Calculated properties

Task: estimate the PET-MAD-S 1.6 (machine-learned potential) result for V6CO2 (P-31m).
Answer: volume 11 Å³/atom

Task: estimate the r2SCAN result for Li5AsO5 (C2/m).
Answer: volume 9 Å³/atom

Q: What does Stillinger-Weber (force field) give for Cd$_{3}$Hg$_{5}$S$_{4}$Se$_{4}$ (P3m1)?
A: The volume is 26 Å³/atom.

Q: What does MACE-MPA-0 (machine-learned potential) give for CoPdNi3 (Imm2) (+2.4% uniaxial strain along [001])?
A: The volume is 12 Å³/atom.

Q: What does optPBE-vdW give for C$_{6}$H$_{3}$F$_{5}$O$_{3}$Se (P$\bar{1}$)?
A: The volume is 12 Å³/atom.

Task: estimate the PBEsol result for Co2Ag2CuRu (C2/m).
Answer: volume 13 Å³/atom

Q: What does PBEsol give for K2Au4AsP (P1)?
A: The volume is 31 Å³/atom.

Q: What does SevenNet-l3i5 (machine-learned potential) give for CsSrCaO6I (R3)?
A: The volume is 18 Å³/atom.

Q: What does HSE06+D3 give for La4HF3Cl8 (Imm2) (at 1 GPa)?
A: The volume is 23 Å³/atom.

Q: What does PBEsol give for Ag$_{2}$PdF$_{3}$Br (Amm2)?
A: The volume is 17 Å³/atom.

Q: What does r2SCAN+D3(BJ) give for ZrSc$_{2}$Pt$_{3}$Cd$_{3}$ (Amm2)?
A: The volume is 19 Å³/atom.

Task: estimate the r2SCAN result for Al$_{3}$SiCP$_{2}$N (Cm).
Answer: volume 15 Å³/atom

Q: What does r2SCAN give for ZrVW (Imma) (+2.4% uniaxial strain along [001])?
A: The volume is 18 Å³/atom.

Q: What does r2SCAN+SOC give for Hf$_{2}$NbGe$_{2}$ (P4/mbm)?
A: The volume is 18 Å³/atom.

Q: What does r2SCAN give for SrY2S3 (P-3m1) (started as P-3m1 (form 1))?
A: The volume is 23 Å³/atom.

Q: What does LDA give for Na$_{2}$BeGeP$_{2}$ (P3m1)?
A: The volume is 19 Å³/atom.

Task: estimate the PET-MAD-S 1.6 (machine-learned potential) result for ScSiGeTaO8 (I-4m2) (+2.4% biaxial strain in the (001) plane).
Answer: volume 11 Å³/atom

Task: estimate the PET-OMAD-S (machine-learned potential) result for Li$_{4}$In$_{2}$Al$_{2}$Se$_{3}$S$_{5}$ (P1) (+1% biaxial strain in the (100) plane).
Answer: volume 22 Å³/atom

Q: What does HSE06 give for PbHg$_{3}$Se$_{3}$Te (Pmm2)?
A: The volume is 33 Å³/atom.

Q: What does r2SCAN+SOC give for Sr$_{2}$PtAuGa$_{12}$ (I4/mmm)?
A: The volume is 20 Å³/atom.

Q: What does r2SCAN give for Mg$_{2}$Hg$_{2}$S$_{3}$Se (R$\bar{3}$m)?
A: The volume is 20 Å³/atom.

Q: What does HSE06 give for Sn$_{4}$SSe$_{2}$Te (R3m)?
A: The volume is 28 Å³/atom.

Q: What does HSE06 give for vacancy-ordered double perovskite Cs2TeCl6 (Fm-3m)?
A: The volume is 34 Å³/atom.
In the lab, it shows a volume of 31.69 Å³/atom (diffraction).

Q: What does HSE12+SOC give for CuZnGa$_{2}$ (Cmcm) (-2% biaxial strain in the (010) plane)?
A: The volume is 15 Å³/atom.